Relaxed structures from a DFT study of interstitial As in InSe (R3m)

They can include metastable forms and reference structures, such as a clean host or a free molecule. Learned potentials proposed many of the starting structures, and made any amorphous part.

A periodic cell (AsIn24Se24, charge +3), relaxed in r2SCAN+rVV10:
49
Lattice="-8.0384 2.3205 -8.4174 -2.0096 -8.1217 -8.4174 -10.048 1.1602 8.4174" pbc="T T T"
In -10.023 -5.785 -14.078
Se -10.078 -3.456 -12.821
Se -10.073 -5.839 -9.795
Se -6.054 -5.845 -9.82
Se -8.098 -2.309 -9.818
Se -12.193 -2.273 -9.584
In -8.058 -4.644 -8.582
In -9.986 -1.093 -8.475
In -12.068 -4.752 -8.446
In -16.066 -4.727 -8.446
In -14.061 -1.209 -7.95
In -3.941 -4.664 -5.844
In -8.091 -4.639 -5.815
In -6.034 -1.087 -5.824
In -10.136 -1.104 -5.655
In -16.081 -4.634 -5.639
In -12.038 -4.62 -5.642
In -12.077 2.249 -5.618
In -14.073 -1.174 -5.205
Se -6.01 -5.687 -4.482
Se -4.089 -2.362 -4.484
Se -7.966 -2.333 -4.458
Se -14.052 -5.808 -4.403
Se -10.003 -5.777 -4.418
Se -6.023 1.124 -4.397
Se -10.03 1.179 -4.365
Se -16.173 -2.383 -4.255
Se -11.95 -2.374 -4.25
Se -14.075 1.26 -4.246
As -5.999 -3.479 -2.832
Se -11.994 -4.67 -1.377
Se -14.09 -1.177 -1.399
Se -16.072 2.372 -1.375
Se -10.059 -1.166 -1.346
Se -1.987 -1.12 -1.314
Se -12.062 2.266 -1.306
Se -7.887 -4.57 -1.167
Se -5.99 -1.34 -1.114
In -14.057 -3.52 -0.197
In -16.106 0.016 -0.18
In -12.109 -0.077 -0.073
In -12.009 -6.939 -0.026
In -10.095 -3.44 -0.026
In -8.116 0.003 -0.033
In -3.942 0.059 -0.031
In -11.972 0.026 2.736
In -10.038 -3.483 2.781
In -8.025 0.005 2.772
Se -10.03 -1.156 4.048

A periodic cell (AsIn24Se24, charge +2, atomic moments summing to 0.6 μB), relaxed in r2SCAN+rVV10 with forces of up to 0.11 eV/Å left:
49
Lattice="-8.0384 2.3205 -8.4174 -2.0096 -8.1217 -8.4174 -10.048 1.1602 8.4174" pbc="T T T"
In -10.061 -5.78 -14.084
Se -10.082 -3.442 -12.832
Se -10.042 -5.874 -9.768
Se -6.055 -5.832 -9.794
Se -8.087 -2.309 -9.815
Se -12.081 -2.409 -9.555
In -8.06 -4.628 -8.555
In -10.024 -1.121 -8.472
In -16.04 -4.709 -8.448
In -11.984 -4.775 -8.349
In -13.97 -1.275 -8.04
In -3.964 -4.657 -5.834
In -8.132 -4.567 -5.783
In -6.115 -1.079 -5.827
In -10.139 -1.049 -5.698
In -12.028 -4.655 -5.569
In -16.089 -4.628 -5.644
In -12.087 2.267 -5.649
In -14.062 -1.191 -5.293
Se -6.047 -5.668 -4.504
Se -4.14 -2.342 -4.502
Se -8.085 -2.243 -4.478
Se -14.09 -5.813 -4.368
Se -9.975 -5.791 -4.355
Se -6.046 1.144 -4.413
Se -10.068 1.227 -4.355
Se -16.162 -2.369 -4.276
Se -11.96 -2.349 -4.271
Se -14.063 1.228 -4.273
As -6.001 -3.469 -2.9
Se -11.991 -4.665 -1.363
Se -14.077 -1.169 -1.385
Se -16.056 2.373 -1.359
Se -10.048 -1.166 -1.315
Se -1.987 -1.137 -1.349
Se -12.01 2.281 -1.254
Se -7.877 -4.585 -1.198
Se -5.987 -1.362 -1.143
In -14.052 -3.514 -0.186
In -16.111 0.012 -0.178
In -12.1 -0.064 -0.057
In -3.946 0.026 -0.061
In -12.031 -6.957 -0.039
In -10.056 -3.459 -0.034
In -8.074 -0.02 -0.011
In -10.035 -3.48 2.771
In -11.999 0.032 2.753
In -8.019 0.013 2.793
Se -10.04 -1.156 4.046

A periodic cell (AsIn24Se24, charge +2, atomic moments summing to 0.6 μB), relaxed in r2SCAN+rVV10 with forces of up to 0.15 eV/Å left:
49
Lattice="-8.0384 2.3205 -8.4174 -2.0096 -8.1217 -8.4174 -10.048 1.1602 8.4174" pbc="T T T"
In -10.081 -5.711 -14.15
Se -10.081 -3.38 -12.87
As -7.706 -4.396 -11.314
Se -12.056 -2.325 -9.72
Se -9.924 -5.758 -9.629
Se -6.052 -5.882 -9.527
Se -7.95 -2.494 -9.544
In -16.062 -4.668 -8.625
In -12.039 -4.633 -8.438
In -10.094 -1.159 -8.431
In -8.008 -4.782 -8.06
In -16.034 -4.7 -5.858
In -4.101 -4.527 -5.669
In -13.911 -1.065 -5.658
In -12.047 -4.624 -5.643
In -6.027 -1.156 -5.623
In -9.996 -1.129 -5.622
In -12.011 2.323 -5.55
In -8.042 -4.653 -5.312
Se -16.199 -2.282 -4.631
Se -6.006 1.297 -4.454
Se -14.107 -5.728 -4.397
Se -12.011 -2.301 -4.352
Se -10.13 -5.83 -4.266
Se -5.942 -5.809 -4.268
Se -8.01 -2.241 -4.28
Se -4.015 -2.243 -4.347
Se -14.074 1.178 -4.335
Se -9.953 1.185 -4.349
Se -12.126 -4.63 -1.389
Se -8.046 -4.626 -1.361
Se -10.019 -1.081 -1.365
Se -16.112 2.292 -1.377
Se -11.983 2.31 -1.355
Se -1.99 -1.206 -1.326
Se -14.031 -1.139 -1.338
Se -5.987 -1.183 -1.234
In -10.102 -3.439 -0.203
In -12.06 -6.937 -0.094
In -6.057 -3.528 -0.044
In -14.038 -3.43 -0.026
In -12.02 0.017 -0.035
In -8.013 -0.027 -0.012
In -15.957 0.052 -0.023
In -3.95 -0.139 0.088
In -10.212 -3.324 2.556
In -8.046 0.023 2.786
In -12.062 0.058 2.761
Se -10.068 -1.151 4.026

A periodic cell (AsIn24Se24, charge +2, atomic moments summing to 0.6 μB), relaxed in r2SCAN+rVV10 with forces of up to 0.24 eV/Å left:
49
Lattice="-8.0384 2.3205 -8.4174 -2.0096 -8.1217 -8.4174 -10.048 1.1602 8.4174" pbc="T T T"
In -10.217 -5.669 -14.301
Se -10.061 -3.504 -12.819
Se -5.997 -5.788 -9.771
Se -8.076 -2.379 -9.797
Se -12.039 -2.372 -9.749
Se -9.979 -5.948 -9.526
In -16.101 -4.704 -8.489
In -10.042 -1.165 -8.497
In -12.137 -4.63 -8.412
In -7.908 -4.611 -8.418
In -14.021 -1.324 -8.365
In -5.994 -1.269 -5.871
In -15.899 -4.552 -5.693
In -4.014 -4.608 -5.666
In -10.041 -1.107 -5.713
In -12.019 -4.629 -5.607
In -8.018 -4.643 -5.613
In -14.015 -1.167 -5.582
Se -6.114 1.185 -4.716
Se -6.005 -5.766 -4.358
Se -16.064 -2.318 -4.354
Se -11.968 -2.304 -4.363
Se -4.06 -2.276 -4.402
Se -7.994 -2.228 -4.429
Se -10.053 1.226 -4.446
Se -14.035 -5.804 -4.347
Se -10.016 -5.737 -4.291
Se -13.975 1.133 -4.29
As -7.517 0.311 -2.818
Se -12.032 -4.576 -1.379
Se -13.996 -1.186 -1.367
Se -2.084 -1.183 -1.391
Se -16.089 2.314 -1.373
Se -8.013 -4.677 -1.264
Se -12.049 2.295 -1.314
Se -9.949 -1.131 -1.223
Se -6.072 -1.22 -1.118
In -16.069 -0.05 -0.218
In -14.03 -3.475 -0.048
In -10.032 -3.512 -0.022
In -12.05 -0.01 -0.018
In -3.972 0.056 -0.034
In -8.067 -0.134 0.355
In -4.07 0.072 2.748
In -10.05 -3.492 2.773
In -12.051 -0.003 2.776
In -8.045 -0.028 3.104
Se -10.127 -1.221 4.139
In -10.104 1.186 8.193

A periodic cell (AsIn24Se24, charge -1), relaxed in r2SCAN+rVV10:
49
Lattice="-8.0384 2.3205 -8.4174 -2.0096 -8.1217 -8.4174 -10.048 1.1602 8.4174" pbc="T T T"
In -9.989 -5.804 -14.064
Se -10.107 -3.457 -12.945
Se -8.153 -2.41 -9.991
Se -10.06 -5.82 -9.712
Se -5.977 -5.777 -9.696
Se -12.03 -2.391 -9.648
In -8.02 -4.592 -8.494
In -9.961 -1.207 -8.485
In -16.129 -4.779 -8.427
In -12.083 -4.727 -8.417
In -14.047 -1.22 -8.434
As -5.097 -1.622 -6.775
In -4.076 -4.319 -5.776
In -12.071 -4.709 -5.661
In -8.009 -4.536 -5.707
In -14.047 -1.155 -5.667
In -9.945 -1.177 -5.694
In -16.157 -4.742 -5.641
Se -9.999 -5.815 -4.471
Se -5.972 -5.714 -4.512
Se -16.056 -2.33 -4.459
Se -12.011 -2.34 -4.493
In -5.984 -1.172 -4.467
Se -14.101 -5.85 -4.412
Se -14.025 1.184 -4.437
Se -10.035 1.155 -4.445
Se -8.267 -2.444 -4.094
Se -6.06 1.443 -4.049
Se -3.679 -2.504 -3.846
Se -13.862 -1.267 -1.632
Se -16.069 2.41 -1.53
Se -11.954 -4.734 -1.369
Se -9.995 -1.21 -1.363
Se -7.973 -4.743 -1.271
Se -5.988 -1.183 -1.284
Se -12.078 2.257 -1.281
Se -1.927 -1.159 -1.244
In -16.06 -0.06 -0.646
In -9.994 -3.522 -0.075
In -13.924 -3.448 -0.111
In -8.058 -0.024 -0.053
In -12.062 -0.105 -0.042
In -3.958 0.022 -0.045
In -17.97 3.444 -0.01
In -10.058 -3.487 2.712
In -12.255 -0.066 2.739
In -8.036 -0.024 2.716
In -3.989 0.047 2.723
Se -10.028 -1.169 3.955

A periodic cell (AsIn24Se24, charge -1), relaxed in r2SCAN+rVV10:
49
Lattice="-8.0384 2.3205 -8.4174 -2.0096 -8.1217 -8.4174 -10.048 1.1602 8.4174" pbc="T T T"
In -10.037 -5.803 -14.093
Se -9.878 -3.606 -12.598
Se -6.209 -5.914 -10.041
Se -10.187 -5.871 -9.866
Se -12.076 -2.311 -9.706
Se -8.008 -2.33 -9.743
In -8.139 -4.75 -8.577
In -12.07 -4.684 -8.469
In -16.138 -4.604 -8.469
In -9.996 -1.153 -8.492
As -5.082 -4.036 -6.717
In -7.717 -4.712 -5.821
In -5.814 -1.433 -5.836
In -16.139 -4.667 -5.69
In -11.988 -4.622 -5.706
In -14.06 -1.167 -5.679
In -9.994 -1.194 -5.726
Se -7.959 -2.372 -4.561
Se -14.036 -5.747 -4.484
Se -9.975 -5.716 -4.471
In -4.085 -4.614 -4.452
Se -6.064 1.043 -4.535
Se -10.051 1.132 -4.467
Se -14.093 1.167 -4.477
Se -16.086 -2.318 -4.448
Se -12.025 -2.304 -4.441
Se -6.304 -6.036 -3.918
Se -3.988 -1.975 -3.897
Se -14.069 -0.958 -1.607
Se -12.077 -4.599 -1.385
Se -16.137 2.492 -1.424
Se -8.106 -4.572 -1.283
Se -10.135 -1.145 -1.267
Se -6.088 -1.121 -1.237
Se -2.006 -1.104 -1.236
Se -12.109 2.262 -1.207
In -14.252 -3.384 -0.603
In -16.045 0.153 -0.159
In -12.065 -6.866 -0.021
In -10.135 -3.442 0
In -6.081 -3.449 -0.028
In -12.196 -0.082 0.041
In -8.131 0.034 -0.012
In -4.047 0.11 -0.026
In -10.107 -3.451 2.786
In -8.076 0.082 2.761
In -4.013 0.105 2.784
In -12.156 -0.06 2.853
Se -10.049 -1.139 4.05

A periodic cell (AsIn24Se24, charge +3), relaxed in HSE06:
49
Lattice="-8.0384 2.3205 -8.4174 -2.0096 -8.1217 -8.4174 -10.048 1.1602 8.4174" pbc="T T T"
In -10.027 -5.786 -14.082
Se -10.065 -3.459 -12.838
Se -10.078 -5.839 -9.777
Se -6.05 -5.84 -9.805
Se -8.097 -2.309 -9.804
Se -12.203 -2.26 -9.58
In -8.058 -4.645 -8.583
In -12.078 -4.746 -8.453
In -9.99 -1.097 -8.473
In -16.065 -4.717 -8.449
In -14.066 -1.213 -7.948
In -3.934 -4.668 -5.841
In -8.095 -4.643 -5.816
In -6.034 -1.079 -5.822
In -16.078 -4.633 -5.641
In -12.037 -4.616 -5.645
In -10.126 -1.115 -5.647
In -12.081 2.261 -5.611
In -14.076 -1.174 -5.201
Se -6.011 -5.668 -4.491
Se -4.106 -2.373 -4.493
Se -7.949 -2.345 -4.468
Se -14.048 -5.806 -4.419
Se -10.008 -5.784 -4.436
Se -6.022 1.135 -4.413
Se -10.034 1.175 -4.384
Se -16.176 -2.383 -4.269
Se -11.953 -2.372 -4.258
Se -14.073 1.258 -4.252
As -5.997 -3.483 -2.825
Se -11.998 -4.662 -1.363
Se -14.087 -1.172 -1.393
Se -16.064 2.365 -1.361
Se -10.064 -1.171 -1.33
Se -1.986 -1.12 -1.292
Se -12.07 2.263 -1.295
Se -7.877 -4.561 -1.164
Se -5.988 -1.358 -1.108
In -14.057 -3.511 -0.194
In -16.104 0.011 -0.179
In -12.111 -0.076 -0.068
In -12.002 -6.935 -0.03
In -10.091 -3.443 -0.029
In -8.113 -0.004 -0.037
In -3.95 0.056 -0.033
In -11.981 0.021 2.745
In -10.033 -3.476 2.778
In -8.02 -0.001 2.771
Se -10.027 -1.152 4.035

A periodic cell (AsIn24Se24, charge +2, net moment 1 μB), relaxed in HSE06:
49
Lattice="-8.0384 2.3205 -8.4174 -2.0096 -8.1217 -8.4174 -10.048 1.1602 8.4174" pbc="T T T"
In -10.066 -5.776 -14.089
Se -10.073 -3.443 -12.847
Se -6.05 -5.83 -9.783
Se -8.082 -2.308 -9.801
Se -10.044 -5.878 -9.746
Se -12.062 -2.409 -9.525
In -8.057 -4.63 -8.557
In -10.011 -1.12 -8.463
In -16.042 -4.702 -8.449
In -11.991 -4.779 -8.346
In -13.964 -1.286 -8.044
In -3.958 -4.659 -5.834
In -8.145 -4.568 -5.79
In -6.12 -1.07 -5.824
In -10.146 -1.055 -5.694
In -12.031 -4.657 -5.568
In -16.086 -4.628 -5.648
In -14.067 -1.189 -5.3
Se -6.052 -5.646 -4.519
Se -4.155 -2.35 -4.517
Se -8.091 -2.245 -4.507
Se -14.089 -5.812 -4.376
Se -9.981 -5.797 -4.368
Se -10.071 1.225 -4.374
Se -6.048 1.157 -4.43
Se -16.162 -2.369 -4.292
Se -11.969 -2.351 -4.283
Se -14.066 1.227 -4.284
As -5.996 -3.47 -2.899
Se -14.075 -1.163 -1.375
Se -11.996 -4.661 -1.35
Se -10.05 -1.17 -1.303
Se -1.986 -1.136 -1.326
Se -16.052 2.367 -1.347
Se -7.872 -4.577 -1.19
Se -12.016 2.274 -1.237
Se -5.979 -1.378 -1.133
In -14.052 -3.505 -0.184
In -16.107 0.01 -0.172
In -3.951 0.028 -0.059
In -12.025 -6.956 -0.041
In -10.055 -3.462 -0.035
In -12.098 -0.07 -0.049
In -8.069 -0.033 -0.015
In -10.033 -3.476 2.766
In -12 0.032 2.76
In -8.016 0.011 2.788
In -4.053 -0.041 2.774
Se -10.035 -1.154 4.031

A periodic cell (AsIn24Se24, charge +3), relaxed in DD-RSH-CAM:
49
Lattice="-8.0384 2.3205 -8.4174 -2.0096 -8.1217 -8.4174 -10.048 1.1602 8.4174" pbc="T T T"
In -10.028 -5.787 -14.072
Se -10.066 -3.459 -12.827
Se -10.079 -5.839 -9.788
Se -6.05 -5.843 -9.815
Se -8.1 -2.308 -9.814
Se -12.207 -2.258 -9.589
In -8.058 -4.645 -8.594
In -16.065 -4.715 -8.458
In -12.077 -4.743 -8.462
In -9.993 -1.097 -8.483
In -14.065 -1.213 -7.947
In -3.932 -4.669 -5.836
In -8.096 -4.643 -5.811
In -6.033 -1.078 -5.817
In -16.078 -4.635 -5.631
In -12.037 -4.617 -5.635
In -10.123 -1.115 -5.638
In -12.079 2.263 -5.601
In -14.075 -1.174 -5.185
Se -6.01 -5.666 -4.483
Se -4.107 -2.374 -4.484
Se -7.947 -2.346 -4.46
Se -14.047 -5.807 -4.408
Se -10.007 -5.784 -4.425
Se -6.023 1.133 -4.403
Se -10.034 1.175 -4.373
Se -16.178 -2.385 -4.26
Se -11.95 -2.373 -4.248
Se -14.073 1.26 -4.242
As -5.997 -3.483 -2.826
Se -11.997 -4.662 -1.374
Se -14.086 -1.171 -1.402
Se -16.065 2.366 -1.371
Se -10.062 -1.171 -1.341
Se -1.986 -1.12 -1.305
Se -12.07 2.265 -1.306
Se -7.874 -4.558 -1.172
Se -5.99 -1.363 -1.116
In -14.057 -3.512 -0.206
In -16.105 0.012 -0.19
In -12.108 -0.075 -0.079
In -12.004 -6.936 -0.039
In -10.089 -3.443 -0.037
In -8.111 -0.004 -0.046
In -3.951 0.053 -0.043
In -10.035 -3.475 2.788
In -11.982 0.019 2.754
In -8.021 -0.001 2.781
Se -10.028 -1.152 4.046

A periodic cell (AsIn24Se24, charge +2, net moment 1 μB), relaxed in DD-RSH-CAM:
49
Lattice="-8.0384 2.3205 -8.4174 -2.0096 -8.1217 -8.4174 -10.048 1.1602 8.4174" pbc="T T T"
In -10.066 -5.776 -14.079
Se -10.074 -3.443 -12.837
Se -10.044 -5.878 -9.758
Se -6.05 -5.832 -9.793
Se -8.084 -2.307 -9.811
Se -12.064 -2.409 -9.532
In -8.057 -4.63 -8.568
In -16.042 -4.7 -8.458
In -10.012 -1.12 -8.471
In -11.99 -4.78 -8.354
In -13.964 -1.285 -8.045
In -3.956 -4.66 -5.829
In -8.146 -4.569 -5.784
In -6.119 -1.069 -5.818
In -10.147 -1.053 -5.685
In -12.031 -4.658 -5.559
In -16.086 -4.629 -5.638
In -12.09 2.281 -5.634
In -14.067 -1.189 -5.286
Se -6.052 -5.644 -4.512
Se -4.156 -2.351 -4.509
Se -8.09 -2.245 -4.5
Se -14.089 -5.813 -4.366
Se -9.98 -5.796 -4.357
Se -10.07 1.225 -4.362
Se -6.048 1.156 -4.419
Se -16.164 -2.37 -4.282
Se -11.968 -2.352 -4.273
Se -14.065 1.229 -4.274
As -5.997 -3.47 -2.899
Se -11.996 -4.662 -1.36
Se -14.075 -1.162 -1.385
Se -16.052 2.368 -1.357
Se -10.048 -1.171 -1.314
Se -1.986 -1.138 -1.337
Se -7.87 -4.575 -1.198
Se -12.016 2.276 -1.247
Se -5.982 -1.38 -1.141
In -14.053 -3.505 -0.196
In -16.108 0.01 -0.183
In -12.026 -6.956 -0.05
In -12.096 -0.069 -0.059
In -3.952 0.026 -0.069
In -10.054 -3.462 -0.044
In -8.068 -0.032 -0.023
In -10.034 -3.476 2.775
In -12.001 0.031 2.769
In -8.017 0.012 2.798
Se -10.036 -1.154 4.042
